Computed values

## monoclinic GaAlO3 (C2/m)
vdW-DF2 results
calculated lowest direct bandgap: 3.670 eV
measured: GaAlO3 (alloy, R-3c): band gap 6.45 eV (film, XPS energy-loss onset)

## InGaAlP3 (Imm2), +1% biaxial strain in the (001) plane
PBE0@PBE results
calculated lowest direct bandgap: 2.713 eV

## GeSb2Te4, sheet
PBE0@PBE results
calculated lowest direct bandgap: 1.568 eV

## ordered GeS0.5Te0.5 (Pm), -0.8% biaxial strain in the (100) plane
SCAN results
remark: doubtful: the gap is so narrow that the bands may be crossed or inverted
calculated lowest direct bandgap: 0.192 eV